PdFeSi2 [P21], (100) slab, 13.9 Å thick layer
functional: DFT (r2SCAN)
remark: doubtful
calculated energy gap: 0.00 eV

MgSr2B2S6 [C2/m]
functional: HSE06@PBE
calculated energy gap: 2.61 eV

Si4GeC3 [Pm]
functional: DFT (PBE)
calculated energy gap: 0.00 eV

NaBiS2 [R-3m], (11-20) surface, 8.1 Å film
functional: revTPSS
calculated energy gap: 2.02 eV
measured: NaBiS2 (alloy, Fm-3m): band gap = 1.4 eV (nanostructure, optical absorption)

alpha-titanium(II) oxide [C2/m], (100) slab, 9.7 Å thick layer
functional: DFT (r2SCAN)
calculated energy gap: 0.00 eV

CdAl2Se4 [Fd-3m]
functional: HSE06@PBE
calculated energy gap: 2.53 eV
measured: CdAl2Se4 (I-4): band gap = 3.08 eV (13 K, optical energy gap)

D019 Fe3Ga [P63/mmc], (0001) surface, 6.2 Å film
functional: PW91
calculated energy gap: 0.00 eV

ordered Si0.5Sn0.5 [R-3m]
functional: HSE06@PBE
calculated energy gap: 0.94 eV

ordered In0.25Ga0.25Al0.5N [P3m1], (11-20) slab, 6.5 Å thick layer
functional: HSE06@PBE
calculated energy gap: 2.45 eV

ordered Si0.5Ge0.5 [I-4m2], (100) slab, H-terminated 7.8 Å slab
functional: PBE0@PBE
calculated energy gap: 2.46 eV
measured: Si0.5Ge0.5 (alloy, amorphous): optical gap = 1.45 eV (film, hydrogenated a-Si,Ge:H, about 50 at.% Ge, glow discharge, Tauc plot)

Ag2Mg [C2/m], (110) slab, 5.9 Å thick layer
functional: DFT (PBE)
calculated energy gap: 0.00 eV

Tl2PbSnTe4 [C2/m]
functional: DFT (PBEsol)
calculated energy gap: 0.00 eV

Fe2SbAsS2 [Pc]
functional: DFT (PBE)
calculated energy gap: 0.63 eV

ordered Si0.625Ge0.375 [P-43m]
functional: GFN1-xTB (tight binding)
calculated energy gap: 0.25 eV

RuCo2 [C2/m], (001) surface, 11.4 Å film
functional: DFT (PBEsol)
calculated energy gap: 0.00 eV

YAl2N3 [Cmc21], (110) surface, 15.0 Å film
functional: HSE06@PBE
calculated energy gap: 3.17 eV

InGa5Te6 [Cm], sheet, 1 layer
functional: rev-vdW-DF2
calculated energy gap: 1.30 eV

ordered YSc0.5In0.5N2 [I-4m2], (100) slab, 12.0 Å thick layer
functional: DFT (r2SCAN)
calculated energy gap: 1.58 eV

Al2GaP2As [P3m1], (11-20) surface, 5.9 Å film
functional: HSE06@PBE
calculated energy gap: 1.06 eV

face-centered cubic elemental ruthenium, (001) slab, 16.9 Å thick layer
functional: DFT (PBEsol)
calculated energy gap: 0.00 eV
measured: bulk Ru (phase not stated): band gap = 0 eV (a metal, no gap)

1T-HfS2 [P-3m1]
functional: MS2
calculated energy gap: 1.04 eV
measured: band gap = 2.0 eV (1T layered)

WSSe [R3m], ultrathin sheet, 2 monolayers
functional: DFT-LDA
calculated energy gap: 1.08 eV
measured: WSSe (R3m): optical gap = 1.77 eV (film, 1 layer, 295 K, micro-photoluminescence peak)

ordered Sn0.5Ge0.5O2 [Cmmm], (010) slab, 9.8 Å thick layer
functional: DFT (PBEsol)
calculated energy gap: 0.94 eV

AlN [Fm-3m], (001) surface, 10.1 Å film
functional: DFT-LDA
calculated energy gap: 3.46 eV
measured: bulk AlN (wurtzite, P63mc): band gap = 6.2 eV (300 K, direct)